Calculated properties

Crystal  Space group  System  Method  Remark  Result  experimental value
trigonal Ga3P2As  No. 156  with the lattice vectors of In3P2As  GFN1-xTB (tight binding)  without LO-TO splitting  highest phonon wavenumber at q = 0 (without LO–TO splitting) 259 cm^-1  -
orthorhombic lithium aluminum tantalum phosphide LiAlTaP3  No. 40  [001]–[010] shear strain: +4.5%  DFT-LDA  -  D(E) averaged from about 0.4 eV below to about 0.4 eV above EF 0.302 states/eV per atom  -
Sb2SeTe2  -  sheet, +3.6% biaxial strain in its plane  DFT-LDA  -  lowest ω_opt(Γ) (< 0 if imaginary) 48.61 cm^-1  -
trigonal yttrium scandium aluminum nitride Y3Sc2AlN6  No. 156  P3m1 ordering, 7% unlike pairs  GGA-PBEsol  doubtful: it includes the strain energy of another functional's geometry  relative energy taking the P3m1 atomic ordering with 29% unlike-species pairs as zero 13.24 meV per atom  -
tetragonal HfZrSi2O8  No. 119  under biaxial strain of -4.5% in the (110) plane, other dimensions fixed  GGA-PBEsol  -  electron effective mass m* 1.48 m0  -
tetragonal strontium niobium lead oxide Sr2NbPbO6  No. 123  -  DFT-LDA  -  heat of formation -2.75 eV atom⁻¹  -
cubic iron cobalt silicide FeCoSi4  No. 227  -  r²SCAN  -  heat of formation -0.24 eV atom⁻¹  -
rhombohedral rubidium chromium platinum fluoride Rb4CrPtF12  No. 166  -  GGA-PBE  -  net magnetic moment μ 0.11 μ_B/atom  -
orthorhombic WS3 (tungsten trisulfide)  No. 74  under biaxial strain of +2% in the (010) plane, other dimensions fixed  GGA-PBEsol  -  D(E) averaged from about 0.2 eV below to about 0.2 eV above EF 0.571 states/eV per atom; E_strain 9.262 meV per atom; average in-plane stress (tensile positive) 4.062 GPa  -
rhombohedral titanium tantalum boride TiTaB2  No. 166  -  MACE-MPA-0 (machine-learned potential)  without LO-TO splitting  highest phonon wavenumber at q = 0 (without LO–TO splitting) 625 cm^-1  -
β-stannous fluoride  -  -  WC  -  computed minimum direct energy gap 3.700 eV  -
trigonal niobium titanium tungsten nitride NbTi2W3N6  No. 156  under an applied pressure of 2.5 GPa  GGA-PBE  -  computed band gap 0.00 eV  -
rocksalt lead telluride  No. 225  -  GGA-PBEsol  -  atomic volume 33.2 Å³/atom  volume 33.60 Å³/atom (diffraction)
rhombohedral ordered GeS0.5Se0.5  No. 166  -  GGA-PBEsol  -  density 5.256 g cm⁻³; ⟨dNN⟩ 2.706 Å; unit cell dimension a 3.856 Å; unit-cell edge length c 18.86 Å; mean bond length between the Ge site and its 6 nearest neighbours 2.726 Å  -
cubic TiTe2 (titanium ditelluride)  No. 227  with the lattice vectors of SnTe2  GGA-PBEsol  without LO-TO splitting  highest phonon wavenumber at q = 0 (without LO–TO splitting) 226 cm^-1  -
HfZrN2Br2  -  2D sheet, in-plane uniaxial ε = +6%, ⊥ shortest lattice translation  GGA-PBE  -  computed band gap 1.81 eV  -
orthorhombic Fe-Co-Ni-Au compound FeCo2Ni4Au  No. 25  -  GGA-PBE  -  D(E) averaged from about 0.2 eV below to about 0.2 eV above EF 1.002 states/eV per atom; spin polarization near the Fermi level -68.63 %; largest on-site spin moment 2.719 Bohr magnetons  -
rhombohedral Mo-Ag compound MoAg  No. 166  -  EAM (force field)  -  atomic volume 17.4 Å³/atom  -
CdS  P63mc  -  Stillinger-Weber (force field)  -  atomic volume 24.8 Å³/atom  CdS (F-43m): volume 24.81 Å³/atom (diffraction)
monoclinic Co-Pd-Ni compound Co5PdNi  No. 8  (001) in-plane biaxial strain of -2%  GGA-PBE  -  D(E) averaged from about 0.2 eV below to about 0.2 eV above EF 1.095 states/eV per atom; spin polarization near the Fermi level -73.67 %; largest on-site spin moment 1.774 Bohr magnetons; average in-plane stress (tensile positive) -6.067 GPa  -
orthorhombic vanadium cobalt nickel silicide VCo2NiSi2  No. 26  under biaxial strain of +2.4% in the (001) plane, other dimensions fixed  GGA-PBE  -  ⟨dNN⟩ 2.344 Å; minimum first-shell distance around Co 2.255 Å; maximum distance from Co to its first-shell neighbors 2.327 Å  -
hexagonal niobium chromium germanide NbCrGe  No. 189  uniaxial strain ε = +3% along [0001]  PET-MAD-S 1.6 (machine-learned potential)  -  E_strain 8.350 meV per atom; axial stress under uniaxial loading (tensile positive) 5.959 GPa  -
cubic ordered Zr0.75Ti0.25O2  No. 221  -  GGA-PBEsol  -  density 5.973 g cm⁻³; ⟨dNN⟩ 2.138 Å; unit cell dimension a 5.000 Å; mean bond length between the Ti site and its 8 nearest neighbours 2.125 Å  -
hexagonal V2SbTe2  No. 194  -  DFT-LDA  -  net magnetic moment μ 0.46 μ_B/atom  -
hexagonal hafnium titanium aluminum nitride HfTi3AlN3  No. 187  uniaxial strain ε = +1% along [11-20]  GGA-PBEsol  -  mean transverse strain ε_trans -0.219 %  -
orthorhombic Co6GeSi5  No. 25  uniaxial strain ε = -2.25% along [001]  LAK  -  net magnetic moment μ 0.34 μ_B/atom  -
tetragonal CaPbZrNbO6  No. 99  under an applied pressure of 5 GPa  r²SCAN  -  computed band gap 0.00 eV  -
Cu2ZnSnS4  I-42m  -  GGA-PBEsol  doubtful: the gap is so narrow that the bands may be crossed or inverted  computed band gap 0.02 eV  -
tetragonal calcium lead fluoride CaPbF4  No. 129  -  SevenNet-0+D3(BJ) (machine-learned potential)  -  atomic volume 15.6 Å³/atom  -
BaSrZr2O6  Amm2  +1% biaxial strain in the (001) plane  AM05  -  computed band gap 3.05 eV  -
tetragonal barium chromium oxide BaCrO2  No. 123  (001) in-plane biaxial strain of -1%  PBE+U  -  net magnetic moment μ 0.00 μ_B/atom  -
PbGa  I-4m2  -  SCAN  -  D(E) averaged from about 0.2 eV below to about 0.2 eV above EF 0.508 states/eV per atom; Fermi velocity averaged over the Fermi surface 11.02 10⁵ m/s  -